Simulation summary

Q: What does DFT-PBE give for thiospinel Co3S4 (+1.6% [001] uniaxial strain)?
A: The calculated band gap is 0.00 eV.

Q: What does DFT-PBEsol give for the magnesium zinc oxide Mg5ZnO6 [Cmmm] (at a pressure of 7.5 GPa) (remark: without LO-TO splitting)?
A: The highest zone-center phonon frequency is 584 cm⁻¹.

Q: What does SevenNet-l3i5 (machine-learned potential) give for the lead niobium titanium oxide Pb2NbTiO6 [P4/mmm]?
A: The lowest optical phonon at the zone centre (negative if imaginary) is -39.24 cm⁻¹.

Task: estimate the DFT-PBEsol result for intermetallic AgNi2In [F-43m].
Answer: lowest optical phonon at the zone centre (negative if imaginary) 137.1 cm⁻¹

Q: What does HSE06@PBE give for cubic BaSnO3 [Pm-3m] (started as Amm2)?
A: The calculated smallest direct gap is 2.947 eV.
Experimentally, it has a smallest direct gap of 3.57 eV (cubic perovskite, single crystal, 300 K, STEM-EELS).

Task: estimate the DFT-PBEsol result for intermetallic AuPd4 [R-3m].
Answer: density 13.77 g/cm³, mean distance to the nearest neighbour 2.741 Å, lattice constant a 2.771 Å, lattice constant c 33.88 Å and mean distance from the Pd site to its 12 nearest neighbours 2.763 Å

Q: What does MACE-MPA-0 (machine-learned potential) give for the molybdenum cobalt germanide MoCoGe [P-62m] (remark: without LO-TO splitting)?
A: The highest zone-center phonon frequency is 265 cm⁻¹.

Q: What does WC give for a two-dimensional structure of rubidium fluoride RbF (using the CsF cell parameters)?
A: The electron affinity is 0.83 eV.

Q: What does GLLB-SC give for the lithium hafnium oxide Li8HfO6 [R-3] ((0001) plane strained biaxially by +2%)?
A: The mean electron effective mass is 0.67 electron masses.

Task: estimate the DFT-PBEsol result for ScAlO3 [R32].
Answer: calculated band gap 4.41 eV

Task: estimate the DFT-PBEsol result for a two-dimensional structure of Sn3S4Se2 (biaxial strain ε∥ = +0.5%).
Answer: calculated smallest direct gap 1.021 eV

Q: What does DFT-PBE give for In2Ga3P5 [R3m] (remark: doubtful: it includes the strain energy of another functional's geometry)?
A: The formation energy is -0.32 eV per atom.

Task: estimate the rVV10 result for Ge2SbGaTe5 [P3m1] (P3m1 order with 10% unlike pairs).
Answer: volume 30.2 Å³ per atom

Task: estimate the DFT-PBE result for intermetallic PdNi6AuIn4 [Pmm2] ((001) plane strained biaxially by +0.8%).
Answer: volume 17.1 Å³ per atom

Task: estimate the DFT-PBEsol result for NiCo2SiGe [P3m1] (+4.5% [11-20]/[0001] shear strain).
Answer: mean distance to the nearest neighbour 2.316 Å, shortest distance from Co to its first shell of neighbours 2.184 Å and longest distance from Co to its first shell of neighbours 2.559 Å

Q: What does PET-MAD-S 1.6 (machine-learned potential) give for Na4PNBr2 [P3m1]?
A: The volume is 22.7 Å³ per atom.